First-principles data

DFT (r2SCAN) predicts that Na2Pb2S3 (C2/m, no. 12) (uniaxial strain ∥ [001]: +1.5%) has a volume of 29.0 Å³ per atom.

DFT (r2SCAN) gives Na2ThAs2 (P-3m1, no. 164) a static dielectric constant of 19.9.

SCAN gives PdAuIn2 (Fm-3m, no. 225) a density of states within about 0.2 eV of the Fermi level of 0.245 states/eV per atom and a mean Fermi velocity of 11.27 10⁵ m/s.

DFT (r2SCAN) gives In3Ga2Al2Sb7 (R3m) a density of 5.201 g/cm³, a mean distance to the nearest neighbour of 2.700 Å, a lattice constant a of 4.474 Å, a lattice constant c of 76.80 Å and a mean distance from the Sb site to its 4 nearest neighbours of 2.742 Å.

DFT (LDA) predicts that TaAu (P4/mmm, no. 123) (3/3 SL) has a volume of 16.8 Å³ per atom.

DFT (r2SCAN) gives rock-salt BaTe (Fm-3m) a Poisson's ratio (Hill average) of 0.255, a longitudinal speed of sound in a polycrystal of 3.309 km/s, a transverse speed of sound in a polycrystal of 1.897 km/s and an elastic Debye temperature of 177.7 K.

SCAN gives VRuIr6 (P4/mmm, no. 123) a formation energy of -0.32 eV per atom.

hybrid DFT (HSE06) gives Mg2Sc2MoWO8 (C2/m) (remark: not the ground state; doubtful) an electron effective mass of 0.46 electron masses.

DFT (PBEsol) predicts that WPd2 (I4/mmm, no. 139) has a density of states within about 0.2 eV of the Fermi level of 0.680 states/eV per atom, a mean Fermi velocity of 1.894 10⁵ m/s, a Drude plasma energy (mean over directions) of 2.004 eV, a Drude plasma energy (in the basal plane) of 2.041 eV, a Drude plasma energy (along c) of 1.929 eV and a resistivity times mean free path, ρλ (mean over directions) of 33.11 10⁻¹⁶ Ω m².

DFT (LDA) predicts that Rb2TlI3 (Immm, no. 71) (+1.5% biaxial strain in (001), no Poisson relaxation) (remark: without LO-TO splitting) has a highest zone-center phonon of 91 cm⁻¹.

hybrid DFT (HSE06) predicts that cubic perovskite CsYbCl3 (Pm-3m) has a theoretical band gap of 3.17 eV.

DFT (r2SCAN) predicts that AlLaSn (P4/nmm, no. 129) has a volume of 26.8 Å³ per atom.

DFT (r2SCAN) gives AgAlSe2 (P3m1, no. 156) (uniaxial strain ∥ [1-100]: +1.5%) a volume of 21.5 Å³ per atom. When unstrained AgAlSe2 (I-42d) is measured, the volume is 23.83 Å³/atom (diffraction).

DFT (PBEsol) gives SrGaTaSe5 (C2/c) a formation energy of -0.90 eV per atom.

vdW-DF2 gives BaSrAu2P2 (P-3m1, no. 164) an elastic constant C44 of 22.51 GPa, a Poisson's ratio (Hill average) of 0.268, a longitudinal speed of sound in a polycrystal of 3.539 km/s, a transverse speed of sound in a polycrystal of 1.993 km/s and an elastic Debye temperature of 219.7 K.

DFT (r2SCAN) gives Na2Rh (Fm-3m) (at 1 GPa) a lattice constant a of 6.657 Å, a density of 3.352 g/cm³, a mean distance to the nearest neighbour of 2.883 Å, a shortest distance from Na to its first shell of neighbours of 2.883 Å, a longest distance from Na to its first shell of neighbours of 2.883 Å and a change in volume of -10.45 %.